First-principles data

Crystal & Symmetry & System & Method & Remark & V/N [Å3/atom] & observed \\
\hline
Mg2Mn5Se2Te5 & R3m & - & SevenNet-0 (machine-learned potential) & not the ground state & 31 & - \\
La₂CoSn & #160 & +1.6% biaxial strain in the (11-20) plane & r²SCAN & - & 26 & - \\
ScTiB4 & P6/mmm & 1 + 1 superlattice & AM05 & - & 9 & - \\
Sr₂PdAgP₂ & #187 & - & r²SCAN & - & 23 & - \\
chlorargyrite (silver chloride) & - & -0.8% uniaxial strain along [111] & r²SCAN & - & 21 & unstrained AgCl (Fm-3m): volume = 21.33 Å³/atom (diffraction) \\
CdP2 & Pna21 & -0.5% uniaxial strain along [010] & PBEsol+D3 & - & 22 & unstrained CdP2 (Pna21): volume = 23.07 Å³/atom (diffraction) \\
La₃GaO & #123 & - & LAK & - & 26 & - \\
BaZrN₂ & #129 & - & GAM & - & 19 & - \\
BaZnGa₂Al & #119 & -2% uniaxial strain along [001] & PET-MAD-S 1.6 (machine-learned potential) & - & 22 & - \\
Pb2GeSn & Pmm2 & at 4.5 GPa & HSEsol & - & 31 & - \\
In₇Sn₂ & #162 & -0.8% biaxial strain in the (11-20) plane & HSE12s & - & 27 & - \\
In₃AlPAs₃ & #160 & -3% uniaxial strain along [1-100] & r2SCAN+D4 & - & 26 & - \\
Mn₂Ge & #139 & - & PET-OMat-S (machine-learned potential) & - & 14 & - \\
W4S5Se3 & P3m1 & - & GFN1-xTB (tight binding) & doubtful: it relaxed to a cell whose proportions differ from the given one's by over 8% & 18 & - \\
cadmium diarsenide & #98 & -1% biaxial strain in the (001) plane & GGA-PBEsol & - & 24 & - \\
Nb₃Al₂ & #127 & - & HSE & - & 17 & - \\
ideal β-cristobalite gallium phosphate & - & - & HSE & - & 19 & GaPO4 (P3121): volume = 12.60 Å³/atom (173 K, diffraction) \\
InB₄N₅ & #44 & at 1.5 GPa & r²SCAN & - & 7 & - \\
wurtzite indium antimonide & - & +1.5% uniaxial strain along [0001] & HSE & - & 35 & unstrained InSb (F-43m): volume = 34.12 Å³/atom (diffraction) \\
hexagonal diamond silicon & - & +2% biaxial strain in the (11-20) plane & SCC-DFTB (tight binding) & - & 21 & unstrained Si (Fd-3m): volume = 20.02 Å³/atom (diffraction) \\
Ti₄Rh₃Au₅ & #12 & - & HISS & - & 16 & - \\
Sn6SiC & P3m1 & - & HISS+SOC & - & 28 & - \\
ZrAuPb & P-6m2 & - & rev-vdW-DF2 & - & 22 & - \\
BiGaSeTe2 & R-3m & - & rVV10 & - & 30 & - \\
platinum digermanide & #58 & +2% biaxial strain in the (001) plane & HISS & - & 18 & unstrained PtGe2 (Pnnm): volume = 17.39 Å³/atom (diffraction) \\
Ta₂RuV₂N₅ & #156 & - & r2SCAN+SOC & - & 10 & - \\
magnesium oxide & #225 & +1% uniaxial strain along [111] & LDA & - & 9 & unstrained MgO (Fm-3m): volume = 9.34 Å³/atom (diffraction) \\
LiCuGa2Se2S2 & C2 & +2.4% biaxial strain in the (010) plane & HSE & - & 21 & - \\
InAl₃P₂Sb₂ & #8 & - & r2SCAN+SOC & - & 26 & - \\
Li₃ScPd₄ & #229 & - & GGA-PBEsol & - & 14 & - \\
4H-SnS2 & P63mc & at 6 GPa & rev-vdW-DF2 & - & 20 & - \\
Cu₂HgPbS₄ & #121 & - & r2SCAN+rVV10 & - & 22 & - \\